We ran PBE on ordered Ta0.75Nb0.25C (#123) and found that its DOS within ~0.2 eV of EF is 0.336 states/eV per atom.
When hcp La is calculated with r2SCAN, the DOS within ~0.2 eV of EF is 1.874 states/eV per atom and the average vF is 3.590 10⁵ m/s.
When In2PbHfO4 (indium lead hafnium oxide) (#164) is calculated with PBE, the DOS within ~0.2 eV of EF is 0.266 states/eV per atom.
We ran r2SCAN on omega-phase Ti and found that its DOS within ~0.2 eV of EF is 0.809 states/eV per atom.
When the Nb-Ag compound NbAg (#65) is calculated with PBE, the DOS within ~0.2 eV of EF is 0.772 states/eV per atom and the average vF is 5.344 10⁵ m/s.
We ran AM05 on α-Ta (at 20 GPa) and found that its DOS within ~0.2 eV of EF is 1.187 states/eV per atom, its average vF is 6.794 10⁵ m/s, its ħω_p (directional average) is 9.960 eV and its orientationally averaged ρλ figure of merit is 3.812 10⁻¹⁶ Ω m². When Ta (Im-3m) at ambient pressure is measured, the plasma energy is 7.2 eV (295 K, Drude fit).
When TiMoN2 (P-6m2) is calculated with PBE, the DOS within ~0.2 eV of EF is 0.347 states/eV per atom and the average vF is 2.070 10⁵ m/s.
We ran LDA on Ge3C (#115) (remark: doubtful) and found that its DOS within ~0.2 eV of EF is 0.069 states/eV per atom.
We ran LDA on MnNiSbI (#156) and found that its DOS within ~0.2 eV of EF is 0.552 states/eV per atom, its average vF is 3.785 10⁵ m/s, its spin polarization P close to the Fermi level is 22.47 % and its maximum site-projected spin moment is 3.858 Bohr magnetons.
When LiMg (P4/mmm) (on the lattice of LiBi) is calculated with PW91, the DOS within ~0.2 eV of EF is 0.445 states/eV per atom.
When the Ti-Nb-Al compound TiNbAl6 (#12) ((100) in-plane biaxial strain of -3.6%, no out-of-plane cell relaxation) is calculated with PBEsol, the DOS within ~0.2 eV of EF is 0.285 states/eV per atom, the energy difference ΔE with respect to the unstrained lattice is 46.10 meV atom⁻¹ and the average of the two in-plane principal stresses (tension taken as positive) is -14.07 GPa.
When ordered Si0.5Ge0.3Sn0.2 (#160) ((0001) plane strained biaxially by +0.75%) is calculated with r2SCAN+rVV10, the DOS within ~0.2 eV of EF is 0.037 states/eV per atom.
When Ta2NbMoP4 (tantalum niobium molybdenum phosphide) (#156) ((0001) in-plane biaxial strain of +4.5%, no out-of-plane cell relaxation) is calculated with AM05, the DOS within ~0.2 eV of EF is 0.320 states/eV per atom, the energy difference ΔE with respect to the unstrained lattice is 74.08 meV atom⁻¹ and the average of the two in-plane principal stresses (tension taken as positive) is 16.08 GPa.
When ordered CrZr0.5Ti0.5N2 (#25) (+0.5% uniaxial strain parallel to [010]) is calculated with PBEsol, the DOS within ~0.2 eV of EF is 0.265 states/eV per atom, the spin polarization P close to the Fermi level is -51.29 %, the maximum site-projected spin moment is 2.256 Bohr magnetons, the energy difference ΔE with respect to the unstrained lattice is 0.350 meV atom⁻¹ and the uniaxial stress σ (positive in tension) is 2.526 GPa.
When TaAg (P4/nmm) is calculated with rev-vdW-DF2, the DOS within ~0.2 eV of EF is 0.809 states/eV per atom and the average vF is 4.095 10⁵ m/s.
We ran LDA on ordered W0.25Mo0.75N (#10) ((010) plane strained biaxially by +2.4%) and found that its DOS within ~0.2 eV of EF is 0.510 states/eV per atom.
We ran PBE on TaVSe5 (I4mm) (at 1 GPa) and found that its DOS within ~0.2 eV of EF is 0.649 states/eV per atom.
When LaTi3Si4 (Pm) (-2.4% biaxial strain in the (010) plane) is calculated with LDA, the DOS within ~0.2 eV of EF is 0.580 states/eV per atom, the energy difference ΔE with respect to the unstrained lattice is 13.01 meV atom⁻¹ and the average of the two in-plane principal stresses (tension taken as positive) is -5.139 GPa.
When L12 Fe3Ge (-0.5% uniaxial strain parallel to [110]) is calculated with PBEsol, the DOS within ~0.2 eV of EF is 0.753 states/eV per atom, the average vF is 2.418 10⁵ m/s, the spin polarization P close to the Fermi level is -62.47 %, the maximum site-projected spin moment is 2.107 Bohr magnetons, the energy difference ΔE with respect to the unstrained lattice is 0.213 meV atom⁻¹ and the uniaxial stress σ (positive in tension) is -1.031 GPa. In the lab, unstrained Fe3Ge (Pm-3m) shows an ordered moment of 2.2 μB (for Fe, magnetization and Mossbauer spectroscopy).
We ran PBEsol on PdMnTe2Se2 (#10) and found that its DOS within ~0.2 eV of EF is 0.555 states/eV per atom, its spin polarization P close to the Fermi level is -28.80 % and its maximum site-projected spin moment is 2.650 Bohr magnetons.
When ordered W0.5Mo0.5N (#164) ((11-20) in-plane biaxial strain of +2%, no out-of-plane cell relaxation) is calculated with PBEsol, the DOS within ~0.2 eV of EF is 0.468 states/eV per atom, the average vF is 7.035 10⁵ m/s, the energy difference ΔE with respect to the unstrained lattice is 21.83 meV atom⁻¹ and the average of the two in-plane principal stresses (tension taken as positive) is 17.87 GPa.
When the Fe-Co compound FeCo3 (#123) ((001) plane strained biaxially by +2%) is calculated with rev-vdW-DF2, the DOS within ~0.2 eV of EF is 1.136 states/eV per atom, the average vF is 3.090 10⁵ m/s, the spin polarization P close to the Fermi level is -59.64 % and the maximum site-projected spin moment is 2.436 Bohr magnetons.
We ran LAK on RuMoS5 (I4mm) and found that its DOS within ~0.2 eV of EF is 0.947 states/eV per atom.
When CuSbCl2I2 (#156) (at 2 GPa) is calculated with PBEsol, the DOS within ~0.2 eV of EF is 0.543 states/eV per atom.